DFT results

At the HSE06 level, chalcopyrite-type SnZnP2 ([001] axis strained by +1.6%, remaining dimensions unchanged) (remark: without LO-TO splitting) shows a maximum zone-center phonon frequency (no LO-TO splitting) of 354 cm-1.
At the r²SCAN level, Mg2SeS [P4/mmm] (3 + 3 superlattice) shows a κl,avg (300 K) of 6.258 W/(m K), a phonon thermal conductivity κph in the plane normal to c at 300 K of 6.976 W/(m K), a κph ∥ c at 300 K of 4.823 W/(m K) and an orientation-averaged phonon thermal conductivity at 300 K for isotopically pure material of 6.383 W/(m K).
According to PBEsol, In2Au4PBi [I4/mmm, tetragonal] (remark: doubtful) has a density of states within about 0.2 eV of the Fermi energy of 0.494 states/eV per atom.
According to LDA, InBiS3 [Cmc2_1, orthorhombic] (remark: doubtful) has an orientationally averaged effective hole mass (harmonic average) of 1.006 m0.
According to HSE06, GaIn2P3 [P3m1, trigonal] (under biaxial strain of -2.25% in the (0001) plane, other dimensions fixed) has a calculated band gap Eg of 1.60 eV.
At the LDA level, GaFe3 [Immm, orthorhombic] (+1% [010] uniaxial strain) shows a magnetic moment per atom of 1.27 Bohr magnetons per atom.
At the MACE-MPA-0 (machine-learned potential) level, Lu2Ba3O6 [I4/mmm, tetragonal] shows a G_VRH of 31.03 GPa, a modulus of elasticity (Hill average) of 83.11 GPa, a stiffness matrix element C11 of 125.6 GPa, a stiffness matrix element C12 of 105.5 GPa, a stiffness matrix element C13 of 50.08 GPa and a stiffness matrix element C33 of 123.7 GPa.
At the r²SCAN level, ordered GaAs0.5Sb0.5 [P-4m2, tetragonal] (+0.75% (001) biaxial strain) shows a unit-cell edge length a of 4.211 Å, a cell parameter along the c axis of 11.70 Å, a mass density of 5.381 g/cm3, an average distance from each atom to its closest neighbor of 2.549 Å, a shortest center-to-vertex distance in the Ga coordination polyhedron of 2.504 Å and a maximum first-shell Ga–neighbour separation r_max of 2.625 Å.
At the MACE-MPA-0 (machine-learned potential) level, SnZn2GeP4 [I-4, tetragonal] shows a heat of formation of -0.21 eV/atom.
According to HSE06, Rb4Sr4AsPBi2 [I4mm, tetragonal] (remark: without LO-TO splitting) has a maximum zone-center phonon frequency (no LO-TO splitting) of 187 cm-1.
According to r²SCAN+D3(BJ)-ATM, BeZn2S3 [Imm2] (at 3 GPa) has a calculated band gap Eg of 3.43 eV.
According to PBEsol, Nb2Hf2CN3 [P4/mmm, tetragonal] has a bulk resistivity at room temperature of 27.5 μΩ cm.
At the SevenNet-l3i5 (machine-learned potential) level, SbAsO4 [I4_1/a, tetragonal] shows a volume per atom of 12.6 Å³/atom. When SbAsO4 (P21/m) is measured, the volume is 14.65 Å³/atom (diffraction).
At the PBEsol level, In3CuSb2Te2 [P-4m2, tetragonal] (-3% [100] uniaxial strain) shows a calculated band gap Eg of 0.00 eV.
At the PBEsol level, NiCoFeMn [I-4m2, tetragonal] (remark: doubtful) shows a volume per atom of 10.6 Å³/atom.
According to HSE06, VTa5 [P4/mmm, tetragonal] (+1.5% [110] uniaxial strain) has a calculated band gap Eg of 0.00 eV.
At the PBEsol level, Ca2P2O7 [C2/m, monoclinic] shows a calculated band gap Eg of 5.30 eV. In experiments on Ca2P2O7 (phase not stated), the optical gap is 8.3 eV.
According to HSE06, GaAl2InPSb3 [Cm, monoclinic] has an electron band mass of 0.16 m0.
According to PET-OMat-S (machine-learned potential), Pd2SrP2 [P4/mmm, tetragonal] has a bulk modulus B0 of 91 GPa.
At the LDA level, BeZn3S4 [P-43m] (+1.6% uniaxial strain along [001], other dimensions held) shows a minimum optical phonon frequency ω_min at the Γ point (imaginary modes negative) of 97.08 cm-1, an orientationally averaged electronic relative permittivity εr,∞ of 5.980, a static refractive index n(0) averaged over directions of 2.445 and a signed birefringence (nε − nω) of 0.013.
At the PBEsol level, AlLa3 [I4/mmm, tetragonal] shows a density of states within about 0.2 eV of the Fermi energy of 1.237 states/eV per atom, a ⟨vF⟩ of 3.874 10⁵ m/s, a polarization-averaged intraband plasma energy of 4.541 eV, an in-plane Drude plasma frequency of 4.710 eV, a product of resistivity and electron mean free path, averaged over directions of 10.85 10⁻¹⁶ Ω m² and a basal-plane resistivity scaling figure of merit (ρ0λ) of 10.07 10⁻¹⁶ Ω m².
At the LDA+U level, CdB2SiO6 [R-3, rhombohedral] shows an orientationally averaged electronic relative permittivity εr,∞ of 3.546, a static refractive index n(0) averaged over directions of 1.883 and a signed birefringence (nε − nω) of -0.094.
At the PBEsol level, Ga3P2As [P3m1, trigonal] (under biaxial strain of +3% in the (0001) plane, other dimensions fixed) shows a total energy per atom referenced to zero strain of 20.51 meV/atom and an average of the two in-plane principal stresses (tension taken as positive) of 5.206 GPa.
According to DD-RSH-CAM, K4SiCN4 [C2/m, monoclinic] has a calculated band gap Eg of 4.10 eV.